Calculated properties

Within CAM-B3LYP, tetragonal TiGeO4 (space group I-4) (lattice parameters set to SiGeO4 values) is found to have a lowest photon energy hν with α ≥ 10 μm⁻¹ of 9.872 eV, a 589 nm reflectivity of 5.266 %, a real part of the complex refractive index at 589 nm of 1.596, a k at 589 nm of 0.000, a real part of the complex refractive index at 193 nm of 1.717 and a k at 193 nm of 0.000.
tetragonal SO3 (space group P-421c) was studied in r2SCAN meta-GGA, where its lowest photon energy hν with α ≥ 10 μm⁻¹ equals 7.249 eV, its 589 nm reflectivity equals 6.466 %, its real part of the complex refractive index at 589 nm equals 1.682, its k at 589 nm equals 0.000, its real part of the complex refractive index at 193 nm equals 2.001 and its k at 193 nm equals 0.003.
Within MS-B86bl, lithium niobate-type ZnGeO3 ((11-20) in-plane biaxial strain of -2.4%) is found to have a lowest photon energy hν with α ≥ 10 μm⁻¹ of 3.902 eV, a 589 nm reflectivity of 13.81 %, a real part of the complex refractive index at 589 nm of 2.183, a k at 589 nm of 0.003, a real part of the complex refractive index at 193 nm of 2.335 and a k at 193 nm of 0.625.
Within DD-RSH-CAM, trigonal GaAl6ScN8 (space group P3m1) ([0001] axis strained by +3.6%, remaining dimensions unchanged) is found to have a lowest photon energy hν with α ≥ 10 μm⁻¹ of 5.673 eV, a 589 nm reflectivity of 11.96 %, a real part of the complex refractive index at 589 nm of 2.057, a k at 589 nm of 0.000, a real part of the complex refractive index at 193 nm of 2.514 and a k at 193 nm of 0.351.
high-pressure clinoenstatite (MgSiO3) (space group C2/c) was studied in DD-RSH-CAM, where its lowest photon energy hν with α ≥ 10 μm⁻¹ equals 10.31 eV, its 589 nm reflectivity equals 4.562 %, its real part of the complex refractive index at 589 nm equals 1.543, its k at 589 nm equals 0.000, its real part of the complex refractive index at 193 nm equals 1.617 and its k at 193 nm equals 0.000. As measured, MgSiO3 (clinoenstatite) has a refractive index of 1.66 (at 589 nm, single value).
Within DFT (PBEsol), tetragonal AlInIr2Ti2Mg2 (space group P-4m2) ((001) in-plane biaxial strain of -0.5%) is found to have a lowest photon energy hν with α ≥ 10 μm⁻¹ of 1.356 eV, a 589 nm reflectivity of 61.59 %, a real part of the complex refractive index at 589 nm of 4.782, a k at 589 nm of 4.046, a real part of the complex refractive index at 193 nm of 1.803 and a k at 193 nm of 2.378.
cubic CdRbF3 (space group Pm-3m) was studied in r2SCAN meta-GGA, where its lowest photon energy hν with α ≥ 10 μm⁻¹ equals 6.041 eV, its 589 nm reflectivity equals 4.145 %, its real part of the complex refractive index at 589 nm equals 1.511, its k at 589 nm equals 0.000, its real part of the complex refractive index at 193 nm equals 1.755 and its k at 193 nm equals 0.232.
Within B3LYP, cubic antiperovskite Ca3GeO (space group Pm-3m) is found to have a lowest photon energy hν with α ≥ 10 μm⁻¹ of 1.446 eV, a 589 nm reflectivity of 34.17 %, a real part of the complex refractive index at 589 nm of 3.431, a k at 589 nm of 1.102, a real part of the complex refractive index at 193 nm of 1.030 and a k at 193 nm of 1.724.
LiZrPtGa (space group F-43m) was studied in rSCAN, where its lowest photon energy hν with α ≥ 10 μm⁻¹ equals 2.058 eV, its 589 nm reflectivity equals 52.43 %, its real part of the complex refractive index at 589 nm equals 6.176, its k at 589 nm equals 0.658, its real part of the complex refractive index at 193 nm equals 1.355 and its k at 193 nm equals 2.888.
Within DFT (PBEsol), Ni2In-type SrF2 (at 3 GPa) is found to have a lowest photon energy hν with α ≥ 10 μm⁻¹ of 7.593 eV, a 589 nm reflectivity of 5.958 %, a real part of the complex refractive index at 589 nm of 1.646, a k at 589 nm of 0.000, a real part of the complex refractive index at 193 nm of 1.851 and a k at 193 nm of 0.008. When SrF2 (Fm-3m) at ambient pressure is measured, the refractive index is 1.433 (at 1050 nm).
monoclinic Zn2LuYP2O2 (space group P2/m) was studied in HSE06 hybrid DFT, where its lowest photon energy hν with α ≥ 10 μm⁻¹ equals 3.451 eV, its 589 nm reflectivity equals 24.77 %, its real part of the complex refractive index at 589 nm equals 2.982, its k at 589 nm equals 0.005, its real part of the complex refractive index at 193 nm equals 1.883 and its k at 193 nm equals 2.558.
Within r2SCAN meta-GGA, monoclinic HfMg2O4 (space group C2/m) is found to have a lowest photon energy hν with α ≥ 10 μm⁻¹ of 5.744 eV, a 589 nm reflectivity of 8.443 %, a real part of the complex refractive index at 589 nm of 1.819, a k at 589 nm of 0.000, a real part of the complex refractive index at 193 nm of 2.471 and a k at 193 nm of 0.355.
Within WC, rhombohedral CsICl6 (space group R-3) ((0001) in-plane biaxial strain of -4.5%) is found to have a lowest photon energy hν with α ≥ 10 μm⁻¹ of 2.627 eV, a 589 nm reflectivity of 20.33 %, a real part of the complex refractive index at 589 nm of 2.642, a k at 589 nm of 0.000, a real part of the complex refractive index at 193 nm of 1.297 and a k at 193 nm of 0.004.
orthorhombic SO2 (space group Aea2) ([100] axis strained uniaxially by +0.8%) was studied in rev-vdW-DF2, where its lowest photon energy hν with α ≥ 10 μm⁻¹ equals 3.400 eV, its 589 nm reflectivity equals 9.314 %, its real part of the complex refractive index at 589 nm equals 1.879, its k at 589 nm equals 0.000, its real part of the complex refractive index at 193 nm equals 1.649 and its k at 193 nm equals 0.017. Measurements on SO2 (Aea2) find a refractive index of 1.48 (film, at 670 nm, 85 K, two-angle laser interferometry).
tetragonal MnMg7O8 (space group P4/mmm) ([110] axis strained uniaxially by +0.5%) was studied in r2SCAN meta-GGA, where its lowest photon energy hν with α ≥ 10 μm⁻¹ equals 5.672 eV, its 589 nm reflectivity equals 7.882 %, its real part of the complex refractive index at 589 nm equals 1.781, its k at 589 nm equals 0.000, its real part of the complex refractive index at 193 nm equals 2.067 and its k at 193 nm equals 0.298.
Within SCAN+rVV10, orthorhombic Zn3Hg2CdSe6 (space group Pmm2) is found to have a lowest photon energy hν with α ≥ 10 μm⁻¹ of 2.069 eV, a 589 nm reflectivity of 29.85 %, a real part of the complex refractive index at 589 nm of 3.315, a k at 589 nm of 0.533, a real part of the complex refractive index at 193 nm of 1.805 and a k at 193 nm of 1.658.
cubic Pb2ZrCaO6 (space group F-43m) was studied in revM11, where its lowest photon energy hν with α ≥ 10 μm⁻¹ equals 10.39 eV, its 589 nm reflectivity equals 8.212 %, its real part of the complex refractive index at 589 nm equals 1.803, its k at 589 nm equals 0.000, its real part of the complex refractive index at 193 nm equals 1.947 and its k at 193 nm equals 0.000.
orthorhombic AgS2TaO7 (space group Cmcm) was studied in HSE06+D3(BJ), where its lowest photon energy hν with α ≥ 10 μm⁻¹ equals 5.143 eV, its 589 nm reflectivity equals 10.66 %, its real part of the complex refractive index at 589 nm equals 1.970, its k at 589 nm equals 0.000, its real part of the complex refractive index at 193 nm equals 2.721 and its k at 193 nm equals 0.896.
orthorhombic ZnGeP2 (space group Pmn21) was studied in HSE06 hybrid DFT, where its lowest photon energy hν with α ≥ 10 μm⁻¹ equals 2.437 eV, its 589 nm reflectivity equals 31.71 %, its real part of the complex refractive index at 589 nm equals 3.541, its k at 589 nm equals 0.348, its real part of the complex refractive index at 193 nm equals 2.274 and its k at 193 nm equals 2.437. In the lab, ZnGeP2 (chalcopyrite, I-42d) shows a refractive index of 3.09.
tetragonal SnIn2F4 (space group I4/mmm) (lattice parameters set to In2PbF4 values) was studied in GW (G0W0@PBEsol), where its lowest photon energy hν with α ≥ 10 μm⁻¹ equals 3.344 eV, its 589 nm reflectivity equals 16.90 %, its real part of the complex refractive index at 589 nm equals 2.396, its k at 589 nm equals 0.000, its real part of the complex refractive index at 193 nm equals 1.153 and its k at 193 nm equals 1.193.
LiCa2AgCl6 (space group R3) (at 1.5 GPa) was studied in LAK, where its lowest photon energy hν with α ≥ 10 μm⁻¹ equals 5.837 eV, its 589 nm reflectivity equals 7.924 %, its real part of the complex refractive index at 589 nm equals 1.784, its k at 589 nm equals 0.000, its real part of the complex refractive index at 193 nm equals 2.150 and its k at 193 nm equals 0.349.
Within MGGAC, chalcopyrite SnZnP2 is found to have a lowest photon energy hν with α ≥ 10 μm⁻¹ of 2.796 eV, a 589 nm reflectivity of 29.34 %, a real part of the complex refractive index at 589 nm of 3.362, a k at 589 nm of 0.080, a real part of the complex refractive index at 193 nm of 1.626 and a k at 193 nm of 2.634.
Within HSE06 hybrid DFT, trigonal HgMg5S4Se2 (space group P3m1) ((11-20) in-plane biaxial strain of -3%) is found to have a lowest photon energy hν with α ≥ 10 μm⁻¹ of 4.327 eV, a 589 nm reflectivity of 14.72 %, a real part of the complex refractive index at 589 nm of 2.245, a k at 589 nm of 0.004, a real part of the complex refractive index at 193 nm of 2.826 and a k at 193 nm of 0.874.
cubic BaCsP (space group F-43m) was studied in SCAN+rVV10, where its lowest photon energy hν with α ≥ 10 μm⁻¹ equals 1.690 eV, its 589 nm reflectivity equals 30.83 %, its real part of the complex refractive index at 589 nm equals 3.122, its k at 589 nm equals 1.032, its real part of the complex refractive index at 193 nm equals 1.062 and its k at 193 nm equals 1.587.